PBEsol+DMFT run on Ti6InBi in Pm-3 finished: calculated VBM–CBM gap = 0.00 eV
PBEsol+DMFT run on Ba2MnZn2As2O2 in I4/mmm, -1% biaxial strain in the (001) plane finished: largest lasting magnetic moment of any d shell in the paramagnetic regime = 4.688 μ_B, largest equal-time local magnetic moment of any d shell = 4.718 μ_B
r2SCAN run on BeHg2Zn2Se5 in I-4m2 finished: ρ_calc = 6.481 g/cm3, mean nearest-neighbour (NN) spacing = 2.449 Å, lattice parameter a = 4.028 Å, lattice parameter c = 29.56 Å, mean distance between the beryllium site and the 4 closest atoms = 2.312 Å
r2SCAN run on Lu2PdAg in P4/mmm (remark: doubtful) finished: lowest zone-centre optic mode frequency (negative when imaginary) = 67.90 cm-1
r2SCAN run on ZrTaSi in P4/nmm finished: ħω_p (directional average) = 4.209 eV, unscreened plasma energy in the basal plane = 4.786 eV, ħω_p,c = 2.710 eV, ρ0λ averaged over transport directions = 17.04 10⁻¹⁶ Ω m², (ρλ)_ab = 13.80 10⁻¹⁶ Ω m², ρλ figure of merit for c-axis transport = 32.13 10⁻¹⁶ Ω m²
PET-OMat-S (machine-learned potential) run on ScMgAu2 in P4/mmm (remark: without LO-TO splitting) finished: highest-frequency Γ mode without LO–TO splitting = 240 cm-1
OFR2 run on ZnNbF6 in P312 finished: electronic density of states near the Fermi level (within about 0.2 eV) = 1.484 states/eV per atom
LDA run on MgTiAgIn in P4mm finished: electronic density of states near the Fermi level (within about 0.2 eV) = 0.719 states/eV per atom, average vF = 3.420 10⁵ m/s
PBEsol run on alpha-rhombohedral elemental boron, under an applied pressure of 10 GPa finished: mean atomic volume = 6.9 A^3/atom; vs experiment: B (R-3m) at ambient pressure: volume = 7.32 Å³/atom (diffraction)
PET-OMAD-S (machine-learned potential) run on CaZnW2O8 in I-4 finished: frequency of the highest optical mode at Γ in the computed cell = 884.9 cm-1
LDA run on 3R-copper indium oxide (remark: without LO-TO splitting) finished: highest-frequency Γ mode without LO–TO splitting = 676 cm-1; vs experiment: highest zone-centre phonon = 678 cm⁻¹ (3-layer polytype, powder, Raman)
MACE-MPA-0 (machine-learned potential) run on FeIr2Al3 in P4/mmm finished: ΔHf = -0.77 eV per atom
HSE12s run on CaBeZnTe3 in P3m1 finished: calculated direct gap Eg,dir = 2.399 eV, directional harmonic mean hole mass ⟨1/mh*⟩⁻¹ = 0.501 m_e
HSE06 run on BaBeGeO4 in Cm finished: calculated direct gap Eg,dir = 5.878 eV
PET-OMat-S (machine-learned potential) run on Hf2P2TeSe in Imm2 finished: lowest zone-centre optic mode frequency (negative when imaginary) = 89.12 cm-1
r2SCAN run on ScBi2SbS6 in P1, +1.2% uniaxial strain along [001] finished: lowest zone-centre optic mode frequency (negative when imaginary) = 36.95 cm-1, average electronic part of the relative permittivity = 8.916, mean long-wavelength refractive index = 2.986